Computed values

Compound	Symmetry	Case	experimental value	Functional	Remark	Refractive index (RI)	Birefringence
Ca2ZnSi2O7	P-421m	-	refractive index = 1.657 (at 589 nm, along c)	r2SCAN+D3	of the electrons alone, at long wavelengths	1.70	0.00912
gamma-CuI	F4̄3m	-	refractive index = 2.346 (marshite, at 589 nm, natural crystal)	revPBE	of the electrons alone, at long wavelengths	2.47	0.000
B2 CsI	-	-	refractive index = 1.74	HSEsol	of the electrons alone, at long wavelengths	1.79	0.000
monoclinic BaGa₂Ge₂O₈	P2₁/c	-	-	HSE06	of the electrons alone, at long wavelengths	1.65	0.0221
cubic double perovskite Ba₂YTaO₆	-	-	-	RPBE	of the electrons alone, at long wavelengths	2.13	0.000
Eu2W3O12	C2/c	-	-	PBEsol+U	of the electrons alone, at long wavelengths, on the crystal relaxed again in that, with a U of 8.8 eV on Eu and 6.2 eV on W	2.04	0.0449
GaSb	-	crystal structure from r2SCAN with D4 dispersion	refractive index = 3.92 (at band gap photon energy)	r2SCAN	of the electrons alone, at long wavelengths	3.90	0.000
rock-salt RbI	-	structure relaxed with r2SCAN+rVV10	refractive index = 1.6672 (rock-salt, at 486 nm)	r2SCAN with spin-orbit coupling, by independent particles and with the shift to HSE06's gap, at long wavelengths	-	1.70	0.000
rutile MgF₂	-	-	refractive index = 1.38 (at 500 nm), size of the birefringence = 0.012 (single crystal, at 589.3 nm)	PBE+D3	of the electrons alone, at long wavelengths	1.42	0.0137
perovskite SrGeO₃	-	-	-	LDA	of the electrons alone, at long wavelengths	2.16	0.000
Li2B4O7	I41cd	-	refractive index = 1.5968 (at 1100 nm, in the basal plane, 293 K), size of the birefringence = 0.055 (at 1014 nm)	HSEsol	of the electrons alone, at long wavelengths	1.57	0.0532
tetragonal CoTa₂O₆	P4₂/mnm	geometry: r2SCAN	-	HSE06	on the structure from r²SCAN, of the electrons alone, at long wavelengths	2.20	0.0803
geikielite (MgTiO3)	R-3	-	refractive index = 2.19 (geikielite (hexagonal), mean index)	PBE+D3	of the electrons alone, at long wavelengths	2.17	0.297
BaHo2CuO5	Pnma	on the r2SCAN structure	-	PBEsol+U	on the structure from r²SCAN, of the electrons alone, at long wavelengths	2.28	0.171
tetragonal KN₃	-	geometry: r2SCAN	size of the birefringence = 0.14 (at 589 nm, approximate value)	HSE06	on the structure from r²SCAN, of the electrons alone, at long wavelengths	1.57	0.227
Ca2MgSi2O7	P-421m	-	refractive index = 1.63 (akermanite, at 589 nm, single value for birefringent crystal), size of the birefringence = 0.008 (åkermanite, at 589 nm, approximate value)	B3LYP	of the electrons alone, at long wavelengths	1.62	0.0104